Y₅AuIn₄ in P4/mmm / BLYP (remark: doubtful: it includes the strain energy of another functional's geometry) / formation energy -0.52 eV atom⁻¹
YCrPd₆ in P4/mmm / LDA (remark: not the ground state; without LO-TO splitting) / highest phonon wavenumber at q = 0 (without LO–TO splitting) 224 cm⁻¹
Ba2WInO6 in Fm-3m, on the lattice of Ba2WAlO6 / r²SCAN / electronic DOS in a window of about ±0.2 eV centered on the Fermi energy 0.714 states/eV per atom / VRH shear modulus G 106.4 GPa / VRH-averaged elastic modulus E 283.8 GPa / elastic stiffness constant C11 473.8 GPa / elastic stiffness constant C12 189.8 GPa / elastic stiffness constant C44 87.62 GPa
Ru₅Al₃ in Cmmm, on the lattice of Ni5Al3 / GGA-PBEsol / electronic DOS in a window of about ±0.2 eV centered on the Fermi energy 1.038 states/eV per atom
Pd₅AgSe in P4/mmm / r2SCAN+rVV10 / formation energy -0.15 eV atom⁻¹
Ni9BiSb2O3 in P-3m1 / PET-MAD-S 1.6 (machine-learned potential) / mean atomic volume 12.3 Å³/atom
HgZnSSe in R3m, +3% biaxial strain in the (0001) plane / PET-MAD-S 1.6+D3(BJ) (machine-learned potential) / lowest zone-center optical phonon frequency (negative if imaginary) 32.54 cm⁻¹
GaSe in Fm-3m / r²SCAN / formation energy -0.39 eV atom⁻¹ [measured: GaSe (phase not stated): formation enthalpy = -35 kcal/mol (298 K, combustion calorimetry)]
C5H7Cl2N5 in Pnma / HSE06+D3 / mean atomic volume 10.8 Å³/atom [measured: volume = 10.73 Å³/atom (150 K, diffraction)]
Cd₂Hg₂S₃Se in Pm, -1.5% biaxial strain in the (010) plane / HSE / mean atomic volume 26.2 Å³/atom
HfZrVSe₆ in P3m1 / LDA / calculated band gap Eg 0.00 eV
TlInCl₆ in C2, -3.6% biaxial strain in the (001) plane / M05 / calculated direct band gap 5.070 eV
CdZn₄SeTe₄ in Imm2 / r2SCANh / calculated band gap Eg 2.08 eV
Ir₅CoAl₄ in P4/mmm / vdW-DF-C09 (remark: doubtful: it includes the strain energy of another functional's geometry) / formation energy -0.70 eV atom⁻¹
VTiMoS₆ in P3m1, on the lattice of WTiMoS6 / r2SCAN+rVV10 (remark: doubtful: the average over energy may be far from the value at the Fermi level itself, and can even change the other way) / electronic DOS in a window of about ±0.2 eV centered on the Fermi energy 0.233 states/eV per atom
C₄H₁₀N₂O₄ in P2₁2₁2₁, at 8 GPa / r2SCAN+D3(BJ) / mean atomic volume 6.4 Å³/atom [measured: C4H10N2O4 (P212121) at ambient pressure: volume = 8.11 Å³/atom (diffraction)]
CrV₃C₂N₂ in P6̄m2 / HSE (remark: doubtful: the run may have ended in a false, metastable or unconverged electronic or spin state) / magnetic moment per atom 0.23 μ_B/atom
MgTiAg₄ in Cmmm, +0.75% uniaxial strain along [100] / GGA-PBEsol / mean atomic volume 16.8 Å³/atom
MgZn₅S₆ in C222, -3% uniaxial strain along [001], other dimensions held / M05 / calculated band gap Eg 4.56 eV
YCr₄C₄ in I4/m / SevenNet-0 (machine-learned potential) / elastic stiffness constant C44 75.75 GPa / VRH Poisson's ratio 0.330 / polycrystalline longitudinal sound velocity 6.515 km s⁻¹ / polycrystalline transverse sound velocity 3.283 km s⁻¹ / elastic Debye temperature θD 496.7 K
Pd₅GaP in P4/mmm / SCAN+rVV10 / mean atomic volume 14.5 Å³/atom
Al₃SbO₇ in R3m / TASK / hole effective mass (harmonic mean over directions) 2.572 m0
Hf₂InTe₄ in P2/m, +3% uniaxial strain along [010] / r²SCAN / a-axis lattice constant 6.893 Å / lattice constant b 4.115 Å / c-axis length 8.491 Å / D_calc 6.773 g/cc / average nearest-neighbour interatomic distance 2.967 Å / shortest In–neighbor distance in the first coordination shell 3.387 Å
InAl7As7Sb in Cm / HSE / mean atomic volume 24.2 Å³/atom
Co₅Al₆ in Immm, -0.8% uniaxial strain along [100] / r2SCAN-L / calculated band gap Eg 0.00 eV
C₃H₃BrN₂O₃ in P2₁/m / r2SCAN+rVV10 / hole effective mass (harmonic mean over directions) 2.682 m0
TmMn₂Sn₂ in I4/mmm / r²SCAN / electronic DOS in a window of about ±0.2 eV centered on the Fermi energy 0.805 states/eV per atom / near-EF spin polarization -67.52 % / maximum atom-resolved spin moment 3.996 μB
Ti₅Te₄ in I4/m / TM (remark: doubtful: it includes the strain energy of another functional's geometry) / formation energy -0.26 eV atom⁻¹
CoNi₅O₈ in F4̄3m, -1% biaxial strain in the (111) plane / GGA-PBEsol (remark: doubtful) / magnetic moment per atom 0.07 μ_B/atom
Cs₂BaCd₂Te₄ in C2/m / GGA-PBEsol / formation energy -0.98 eV atom⁻¹
Cu4Sb4Se3STe4 in Pm, -1% biaxial strain in the (001) plane / r2SCAN+D3(BJ) / strain-induced change in total energy 1.861 meV per atom / mean in-plane normal stress in the tension-positive convention -1.091 GPa
PuGe in Pnma, +0.5% biaxial strain in the (100) plane / PET-OMat-S (machine-learned potential) (remark: doubtful: it relaxed to a cell whose proportions differ from the given one's by over 8%) / mean atomic volume 23.4 Å³/atom